DFT results

formula; space group; functional; result; measured
tetragonal Nb2BaO6; P4/m, tetragonal; r2SCAN; calculated E_g (direct) 2.81 eV; Nb2BaO6 (C2221): band gap 3.84 eV (powder, diffuse reflectance)
triclinic C4H18N2O9P2; P-1, triclinic; HSE06; "calculated E_g (direct) 7.42 eV; calculated SOC-corrected band gap 7.42 eV"; -